| crystal | space group | case | theory | remark | result | lab value |
|---|---|---|---|---|---|---|
| Cd1 Mg2 Se4 Zn1 | P-4m2, No. 115 | - | DFT (PBEsol) | - | elastic stiffness coefficient c13 45.39 GPa; elastic stiffness coefficient c33 66.89 GPa; elastic stiffness coefficient c44 23.46 GPa; ν (Hill average) 0.352; longitudinal wave velocity of the polycrystalline aggregate 4.137 km s⁻¹; polycrystalline transverse sound velocity 1.976 km s⁻¹ | - |
| Ir1 Mo1 Pt1 W1 | Pmmm, No. 47 | - | PET-OMAD-S (machine-learned potential) | - | bulk modulus 308 GPa | - |
| Cu2O | P43212 | - | vdW-DF3-opt2 | - | cell volume per atom 13 Å³ per atom | Cu2O (Pn-3m): volume = 12.96 Å³/atom (diffraction) |
| KS | P-6m2 | - | HSE06 hybrid DFT | - | cell volume per atom 31 Å³ per atom | - |
| Cu1 Rh2 W1 | I4/mmm, No. 139 | - | DFT (PBEsol) | - | Debye temperature (elastic) 406.7 K | - |
| TiPdGe | F-43m | -1.5% biaxial strain in the (110) plane | r2SCAN meta-GGA | - | lowest zone-centre optic mode frequency (negative when imaginary) 204.3 cm-1 | - |
| Fe2 Mn1 Ni3 | P4/mmm, No. 123 | - | PET-OMat-S (machine-learned potential) | without LO-TO splitting | top zone-centre optical mode 255 cm-1 | - |
| tellurium trioxide (TeO3) | R-3c, No. 167 | biaxially strained by -2% in the (0001) plane | TM | - | cell volume per atom 11 Å³ per atom | unstrained TeO3 (R-3c): volume = 11.35 Å³/atom (diffraction) |
| C3 In2 N6 | R32, No. 155 | - | DFT (PBEsol) | - | cell volume per atom 14 Å³ per atom | - |
| Sc2ZnO4 | R3m | - | RS-DDH | - | calculated E_gap 5.2 eV | - |
| F6 Fr3 Y1 | I4/m, No. 87 | - | DFT (PBEsol) | doubtful: two programs disagree under PBEsol | direction-averaged hole mass m_h (harmonic mean) 3.931 m0 | - |
| In1 S1 Ti2 | R3m, No. 160 | - | SevenNet-l3i5 (machine-learned potential) | - | lowest zone-centre optic mode frequency (negative when imaginary) 71.52 cm-1 | - |
| Au1 Cs2 F6 K1 | Fm-3m, No. 225 | - | r2SCAN meta-GGA | - | cell volume per atom 20 Å³ per atom | - |
| Ba2 Nb1 O6 Rh1 | Fm-3m, No. 225 | - | r2SCAN meta-GGA | - | calculated E_gap 1.3 eV | - |
| Sc2CH2 | P-3m1, No. 164 | biaxially strained by -0.5% in the (0001) plane | r2SCAN meta-GGA | - | lowest zone-centre optic mode frequency (negative when imaginary) 217.1 cm-1 | - |
| bismuth oxide (Bi2O3) | R-3c, No. 167 | - | DFT (PBEsol) | - | calculated E_gap 2.0 eV | Bi2O3 (phase not stated): band gap = 2.8 eV (n-type electrode) |
| Ga2 Li2 S1 Se3 | C2, No. 5 | - | HSE06 hybrid DFT | - | cell volume per atom 23 Å³ per atom | - |
| Bi1 Cu3 S4 | I-42m, No. 121 | - | r2SCAN meta-GGA | - | calculated E_gap 0.0 eV | - |
| MnNiO2 | Cmmm | at 4 GPa | PBEsol+DMFT | - | largest lasting magnetic moment of any d shell in the paramagnetic regime 4.781 μB; highest instantaneous on-site magnetic moment of the d electrons 4.802 μB | - |
| Ca1 Ir1 Rh3 Y1 | R3m, No. 160 | - | vdW-DF-cx | - | electronic density of states near the Fermi level (within about 0.2 eV) 0.838 states/eV per atom | - |
| Li2RbPS4 | I-42m | - | DFT (PBEsol) | - | average ε_∞ 4.217; mean long-wavelength refractive index 2.054; birefringence Δn (n_e − n_o) 0.013 | - |
| Cd1 Mg2 Se2 Te2 Zn1 | Pmm2, No. 25 | - | PBEsol+U | doubtful | direction-averaged hole mass m_h (harmonic mean) 0.320 m0 | - |
| In1 Na3 P2 | Ibam, No. 72 | -3% equibiaxial strain in (001), other strain components zero | DFT (PBEsol) | without LO-TO splitting | top zone-centre optical mode 299 cm-1 | - |
| Al2 Ti1 | P6_222, No. 180 | - | DFT (PBEsol) | without LO-TO splitting | top zone-centre optical mode 341 cm-1 | - |